- As3GaIn5P3 (P3m1): PET-MAD-S 1.6 (machine-learned potential) atomic volume 26 Å3/atom
- ordered In0.25Ga0.75Se0.875S0.125 (P3m1), ε_biax = +0.5% in the (0001) plane: PET-MAD-S 1.6+D3(BJ) (machine-learned potential) atomic volume 25 Å3/atom
- Rh3W (P6_3/mmc): optB86b-vdW atomic volume 14 Å3/atom [measured: volume = 14.00 Å³/atom (diffraction)]
- ordered Sc0.75Ga0.25N (I4/mmm), under 10 GPa pressure: DFT (PBEsol) atomic volume 10 Å3/atom
- Cs2PbCl5Br (I4mm): PBEsol+D3 atomic volume 32 Å3/atom
- vacancy-ordered double perovskite cesium hexachloroplatinate (Fm-3m), under 3 GPa pressure: TPSS atomic volume 27 Å3/atom [measured: Cs2PtCl6 (Fm-3m) at ambient pressure: volume = 29.41 Å³/atom (diffraction)]
- ordered GaP0.2As0.2Sb0.6 (R3m): r2SCAN meta-GGA atomic volume 26 Å3/atom
- Pb2CdSnS4 (R3m): DFT (PBEsol) atomic volume 24 Å3/atom
- AgBa2 (I4/mcm): r2SCAN meta-GGA atomic volume 44 Å3/atom
- KO2RbZn (I4mm): rMS-RPBEl atomic volume 24 Å3/atom
- ordered Hg0.4Zn0.6S0.2Se0.8 (R3m): PET-OMat-S (machine-learned potential) atomic volume 26 Å3/atom
- trirutile-type magnesium tantalate, ε_biax = +3% in the (001) plane: r2SCAN meta-GGA atomic volume 12 Å3/atom [measured: unstrained MgTa2O6 (P42/mnm): volume = 11.38 Å³/atom (diffraction)]
- NiAs-type MgTe (P63/mmc), -1.5% biaxial strain in the (11-20) plane: MACE-MPA-0 (machine-learned potential) atomic volume 26 Å3/atom [measured: unstrained MgTe (P63mc): volume = 33.00 Å³/atom (diffraction)]
- AsCa2 (I4/mmm): HSE06 hybrid DFT atomic volume 28 Å3/atom
- ordered Ca2NBr0.5I0.5 (R-3m): SCAN atomic volume 22 Å3/atom
- Au4BaPt (Cmmm): PET-OMat-S (machine-learned potential) atomic volume 22 Å3/atom
- Cl4Fr2I2Mn (I4/mmm), ε_biax = +0.5% in the (001) plane: r2SCAN+rVV10 atomic volume 33 Å3/atom
- ordered Ba0.5Sr0.5CuSi (P-3m1): PBEsol+D3 atomic volume 23 Å3/atom
- Ba2GaHg3 (Pmm2): AM05 atomic volume 27 Å3/atom
- AlIr2SiSr2 (P4mm), ε_biax = -3% in the (001) plane: SCAN atomic volume 23 Å3/atom
- CuAl7 (P-1): DFT (PBEsol) atomic volume 15 Å3/atom
- ordered AgAlSe0.5S1.5 (C2): DFT (PBEsol) atomic volume 21 Å3/atom
- ordered LaCoSn0.5Si0.5 (P4mm): MACE-MPA-0 (machine-learned potential) atomic volume 22 Å3/atom
- ordered Ge0.9Si0.1 (R3m): DFT (PBEsol) atomic volume 23 Å3/atom